Calculated properties

| compound | symmetry | system | experiment | theory | remark | result |
|---|---|---|---|---|---|---|
| Co3Cu5Pt | Fmm2 | - | - | r²SCAN | - | mean distance from Pt to its 12 nearest neighbours 2.597 Å |
| zinc-blende SiGe | F-43m | Re substituting for Si, 1 in 27 | - | GGA-PBEsol | doubtful | net spin moment of the cell 0.160 μB; largest spin moment on one atom 0.071 μB |
| Hf2CSn | R-3m | neutral Hf interstitial, 28-atom cell, from the pure elements | - | MS-PBEl | doubtful: it includes the strain energy of another functional's geometry | defect formation energy 4.41 eV |
| Mg3O4Zn | Imm2 | neutral antisite Mg on the Zn sublattice (Mg_Zn), 32-site supercell, all Δμ = 0 relative to the elemental phases | - | HSE06 | - | defect formation energy -2.52 eV |
| AlCaGa3 | I4mm | - | - | OFR2 | - | density of states within about 0.2 eV of the Fermi level 0.193 states/eV per atom |
| Cu2O4S2Sb2Y | I4/mmm | neutral Cu monovacancy (V_Cu), 44-site supercell | - | r²SCAN+D3(BJ) | - | density of states within about 0.4 eV of the Fermi level 0.324 states/eV per atom |
| Ca2Pd3(1 0 0) | P4/mbm | 7.0 Å thick layer | - | r²SCAN | - | work function 3.02 eV |
| Ba4GeMg4Pb3 | I4mm | - | - | r²SCAN | - | transverse speed of sound in a polycrystal 1.964 km/s; elastic Debye temperature 201.9 K |
| AuSnTm | F-43m | - | volume 23.86 Å³/atom (diffraction) | GGA-PBEsol | - | volume 24.7 Å³/atom |
| AsCTi2 | P63/mmc | substitutional Al impurity at the As site (Al_As), 5.56% Al doping | - | GGA-PBEsol | - | density of states within about 0.4 eV of the Fermi level 0.516 states/eV per atom |
| Ga7P3Sb4 | Cm | neutral antisite P on the Ga sublattice (P_Ga) (site 4 of 7), 42-site supercell, all Δμ = 0 relative to the elemental phases | - | PET-MAD-S 1.6 (machine-learned potential) | - | defect formation energy 1.96 eV |
| CuMg5O6 | C2/m | substitutional Ag impurity at the Cu site (Ag_Cu), substituted fraction x = 1/4 | - | HISS | doubtful | calculated widest gap near the Fermi level 3.018 eV |